Simulation summary

N12 run on CdSiP2 chalcopyrite, +1.5% [100] uniaxial strain finished: calculated bandgap energy = 1.47 eV [expt.: unstrained CdSiP2 (I-42d): band gap 2.2 eV]